First-principles data

We ran BLYP on W4Mo (Fmmm) (+2.4% uniaxial strain along [010]) and found that its density of states within about 0.2 eV of the Fermi level is 0.536 states/eV per atom. We ran SevenNet-l3i5 (machine-learned potential) on K2SnHfTe2Se2 (#10) and found that its bulk modulus is 28 GPa. We ran TM on marcasite-type FeSe2 (Pnnm) (at 8 GPa) and found that its volume is 15.3 Å³ per atom. Experiment gives FeSe2 (Pnnm) at ambient pressure a volume of 16.61 Å³/atom (diffraction). When F (#64) (2 GPa) is calculated with HSE06+D3 (remark: without LO-TO splitting), the top optical phonon is 1097 cm⁻¹. When Na4GaBr5 (#87) is calculated with r²SCAN, the calculated band gap is 3.29 eV. When Ti2NAs (R3m) is calculated with GGA-PBEsol, the lowest optical phonon at the zone centre (negative if imaginary) is 201.4 cm⁻¹, the resistivity from phonons at 300 K (in the basal plane) is 20.66 μΩ cm, the resistivity from phonons at 300 K (along c) is 21.45 μΩ cm, the electron-phonon coupling constant λ is 0.151 and the electrons' mean free path at 300 K is 16.70 nm. We ran BLYP on Ba2LaFeO6 (#225) (remark: not the ground state; without LO-TO splitting) and found that its top optical phonon is 663 cm⁻¹. When Sc3O (P6322) is calculated with r²SCAN-L, the density of states within about 0.2 eV of the Fermi level is 1.361 states/eV per atom. We ran PET-OMat-S (machine-learned potential) on BeCd3S4 (#215) and found that its volume is 22.7 Å³ per atom. When Ge3C5 (#1) is calculated with HSE (remark: doubtful), the calculated band gap is 0.75 eV. We ran GGA-PBEsol on Lu4Cu4O4SSe3 (#99) and found that its elastic constant C13 is 64.87 GPa, its elastic constant C33 is 123.2 GPa, its elastic constant C44 is 28.41 GPa, its Poisson's ratio (Hill average) is 0.317, its longitudinal speed of sound in a polycrystal is 4.138 km/s and its transverse speed of sound in a polycrystal is 2.142 km/s. We ran r²SCAN on WPtCu (#129) ((110) plane strained biaxially by +2%) and found that its density of states within about 0.2 eV of the Fermi level is 0.448 states/eV per atom, its energy relative to the unstrained cell is 7.962 meV/atom and its mean in-plane stress, positive in tension is 4.179 GPa. When NaInSe2 (P-3m1) (-3% biaxial strain in the (0001) plane) is calculated with r²SCAN, the lattice constant a is 3.861 Å, the lattice constant c is 7.164 Å, the density is 5.311 g/cm³, the mean distance to the nearest neighbour is 2.802 Å, the shortest distance from In to its first shell of neighbours is 2.740 Å and the longest distance from In to its first shell of neighbours is 2.740 Å. When Ti2Ir2NiCuAl2 (#115) is calculated with r²SCAN, the resistivity at 300 K is 57.7 μΩ cm. When CdAs2 (#98) is calculated with PET-OMat-S (machine-learned potential), the lowest optical phonon at the zone centre (negative if imaginary) is 45.64 cm⁻¹. We ran rVV10 on TaNbPt2S6Se2 (#8) and found that its longitudinal speed of sound in a polycrystal is 3.572 km/s, its transverse speed of sound in a polycrystal is 2.055 km/s and its elastic Debye temperature is 248.7 K. We ran RPA@r²SCAN on SrAuF5 (P-1) (remark: doubtful: it includes the strain energy of another functional's geometry) and found that its energy of formation is -2.32 eV per atom. When alpha-Bi2SeO5 (Aem2) is calculated with HSE06+D3(BJ), the calculated smallest direct gap is 4.116 eV. We ran HSE on Cd2HfSnO6 (R3) (-1.5% biaxial strain in the (0001) plane) and found that its calculated smallest direct gap is 3.713 eV. We ran rVV10 on Ti2SSe3 (Pm) (+3% uniaxial strain along [100], other dimensions held) (remark: without LO-TO splitting) and found that its top optical phonon is 326 cm⁻¹. When Sr2Ni2GaGe (P4mm) is calculated with SevenNet-l3i5 (machine-learned potential), the volume is 23.6 Å³ per atom. We ran GGA-PBEsol on HgCd4SSe4 (#160) (lattice fixed to that of HgZn4SSe4) (remark: without LO-TO splitting) and found that its top optical phonon is 346 cm⁻¹. We ran GAM on CsRb4AgO2Te (#123) and found that its shear modulus (Hill average) is 5.34 GPa, its Young's modulus (Hill average) is 14.58 GPa, its elastic constant C11 is 30.71 GPa, its elastic constant C12 is 8.83 GPa, its elastic constant C13 is 11.78 GPa and its elastic constant C33 is 35.23 GPa. When Ba2Mg2O2SeTe (#156) is calculated with r²SCAN+D3(BJ), the hole mass (harmonic mean over directions) is 0.527 m_e.